Simulation summary

According to DFT-r2SCAN, monoclinic BaIn2O4 [P2_1/m] has an electronic permittivity by r2SCAN of 3.75. According to DFT-r2SCAN, orthorhombic ZnBe2S3 [Imm2] has an electronic permittivity by r2SCAN of 5.14. According to DFT-r2SCAN, rhombohedral (H3O)Br [R3m] has an electronic permittivity by r2SCAN of 2.58. At the DFT-r2SCAN level, monoclinic TlPb2O2Br3 [C2/m] shows an electronic permittivity by r2SCAN of 5.42. At the DFT-r2SCAN level, trigonal KNaBa2V2O8 [P-3m1] shows an electronic permittivity by r2SCAN of 3.23. According to DFT-r2SCAN, tetragonal YSc(PO4)2 [I-4m2] has an electronic permittivity by r2SCAN of 3.34. According to DFT-r2SCAN, monoclinic CsLiF2 [C2/c] has an electronic permittivity by r2SCAN of 2.21. According to DFT-r2SCAN, tetragonal zircon BiVO4 [I4_1/amd] has an electronic permittivity by r2SCAN of 5.34. At the DFT-r2SCAN level, rhombohedral MgPtF6 [R-3] shows an electronic permittivity by r2SCAN of 2.55. At the DFT-r2SCAN level, tetragonal LuBi3(AsO4)4 [P-4m2] shows an electronic permittivity by r2SCAN of 4.16. At the DFT-r2SCAN level, orthorhombic LaLuO2Br2 [Pmma] shows an electronic permittivity by r2SCAN of 3.96. According to DFT-r2SCAN, K2ZrBr2Cl4 [C2/m] has an electronic permittivity by r2SCAN of 3.06. According to DFT-r2SCAN, RbPbBr3 [Pnma] has an electronic permittivity by r2SCAN of 3.98. At the DFT-r2SCAN level, orthorhombic RbYZnTe3 [Cmcm] shows an electronic permittivity by r2SCAN of 6.17. According to DFT-r2SCAN, cubic TiP2O7 [Pa-3] has an electronic permittivity by r2SCAN of 3.43. At the DFT-r2SCAN level, alpha-quartz SiO2 [P3_221] shows an electronic permittivity by r2SCAN of 2.38. In the lab, it shows an electronic permittivity of 2.4 (α-quartz). At the DFT-r2SCAN level, tetragonal CuXeI [P4/nmm] shows an electronic permittivity by r2SCAN of 3.51. At the DFT-r2SCAN level, rhombohedral BiI3 shows an electronic permittivity by r2SCAN of 6.24. When it is measured, the electronic permittivity is 6.4 (along c). At the DFT-r2SCAN level, orthorhombic Li2CaO2 [Pnma] shows an electronic permittivity by r2SCAN of 3.31. At the DFT-r2SCAN level, monoclinic BiICl2 [C2/m] shows an electronic permittivity by r2SCAN of 4.56. At the DFT-r2SCAN level, Cu2ZnGeO4 [P2/c] shows an electronic permittivity by r2SCAN of 5.53. At the DFT-r2SCAN level, rhombohedral Zn2GaAl3O8 [R-3m] shows an electronic permittivity by r2SCAN of 3.37. At the DFT-r2SCAN level, hexagonal BN [P6_3/mmc] shows an electronic permittivity by r2SCAN of 3.61. In the lab, it shows an electronic permittivity of 4.95 (hexagonal, in the basal plane, 300 K). According to DFT-r2SCAN, monoclinic Ag2TiO3 [C2/m] has an electronic permittivity by r2SCAN of 6.79.